DFT results

When bulk Ga2O3 (α, corundum, R-3c) is measured, the band gap is 5.1 eV. With HSE06@PBE, we obtain for the (0001) surface of alpha-Ga2O3 (R-3c) (4.5 Å film) a calculated band gap E_g of 4.11 eV. Calculations on SnTiSrBaO6 (Pmm2) with LDA yield a calculated band gap E_g of 3.05 eV. With HSE06@PBE, we obtain for ordered In0.5Ga0.5S (R3m) a calculated band gap E_g of 1.83 eV. Calculations on a (110) film of AlN (about 9 Å thick) with PBE+D3 yield a calculated band gap E_g of 1.10 eV. Calculations on the (100) surface of WMo3N2 (Imm2) (4.2 Å film) with r²SCAN+rVV10 yield a calculated band gap E_g of 0.00 eV. Calculations on ordered Ge0.5Si0.5O2 (Pmn21) with PBEsol yield a calculated band gap E_g of 2.75 eV. With LDA, we obtain for NbVO4 (Pmn21) a calculated band gap E_g of 0.00 eV. In experiments on bulk InTe (tetragonal TlSe-type, I4/mcm), the band gap is 0.4 eV (77 K, scanning tunnelling spectroscopy). With PBE, we obtain for the (110) face of InTe (C2/m) (film thickness 8.3 Å) a calculated band gap E_g of 0.43 eV. In experiments on bulk InP (F-43m), the band gap is 1.41 eV. Calculations on the (110) face of InP (film thickness 12.5 Å) with HSE06@PBE yield a calculated band gap E_g of 1.78 eV. In experiments on GaS (beta-GaS, hexagonal layered, P63/mmc), the band gap is 2.44 eV (few layers, 10.3 nm, spectroscopic imaging ellipsometry). Calculations on a 2D slab of 2H-GaS (thickness of 2 layers) with r²SCAN+D3(BJ) yield a calculated band gap E_g of 2.38 eV. With r2SCAN, we obtain for Si5C3 (P-43m) a calculated band gap E_g of 0.00 eV. With PBE0@PBE, we obtain for the (001) face of CsBSe3 (P21/c) (film thickness 8.9 Å) a calculated band gap E_g of 3.43 eV. With PBEsol, we obtain for the (100) face of perovskite CrYO3 (film thickness 8.3 Å) (remark: not the ground state) a calculated band gap E_g of 0.32 eV. Calculations on ordered Cd0.5Zn0.5S0.75Te0.25 (Pm) with PBEsol yield a calculated band gap E_g of 0.66 eV. In experiments on bulk Au (Fm-3m), the band gap is 0 eV (a metal, no gap). Calculations on the (311) face of Au (film thickness 13.8 Å) with PBE yield a calculated band gap E_g of 0.00 eV. As measured, CuCl (F-43m) has a band gap of 3.4 eV (direct). With r²SCAN+D3(BJ), we obtain for zinc-blende CuCl (F-43m) a calculated band gap E_g of 1.00 eV.